{"formula": "Ga4Al2P3As3", "sg": "P-4m2", "xc": "SevenNet-0 (machine-learned potential)", "remark": "without LO-TO splitting", "highest-frequency Γ mode without LO–TO splitting [cm⁻¹]": 374}
{"formula": "InCu7O4", "sg": "C2/m", "case": "under biaxial strain of +1.2% in the (001) plane", "xc": "optB88-vdW", "volume [Å³/atom]": 15}
{"formula": "NbAg", "sg": "P63/mmc", "xc": "PBEsol", "formation enthalpy [eV per atom]": 1.1}
{"formula": "SnSi5C6", "sg": "Cm", "xc": "GFN1-xTB (tight binding)", "remark": "without LO-TO splitting", "highest-frequency Γ mode without LO–TO splitting [cm⁻¹]": 849}
{"formula": "α-YC2", "xc": "PBEsol", "volume [Å³/atom]": 13, "observed": "volume = 13.95 Å³/atom (diffraction)"}
{"formula": "ordered TiSi0.5Ge1.5", "sg": "P3m1", "xc": "r2SCAN+rVV10", "DOS within ~0.2 eV of E_F [states/eV per atom]": 0.375}
{"formula": "stishovite (SiO2)", "sg": "P42/mnm", "xc": "PET-OMat-S (machine-learned potential)", "elastic modulus C44 [GPa]": 228.8, "ν_H": 0.201, "polycrystalline P-wave velocity [km s⁻¹]": 11.32, "transverse wave speed c_T in a polycrystalline solid [km s⁻¹]": 6.925, "θ_D from elastic constants [K]": 1136, "observed": "C44 = 258 GPa (stishovite, Brillouin scattering), Poisson's ratio = 0.204 (ultrasonic sound velocities), longitudinal speed of sound = 11.92 km/s (stishovite, 300 K), transverse speed of sound = 7.36 km/s (stishovite, 298 K, isotropic average from elastic moduli), Debye temperature = 1217 K (stishovite, from elastic constants, from room-temperature mean sound velocity)"}
{"formula": "Sn2Bi2Te5", "sg": "R3m", "xc": "PBE", "remark": "doubtful: the gap is so narrow that the bands may be crossed or inverted", "computed smallest valence-to-conduction band gap at the same k-point [eV]": 0.123}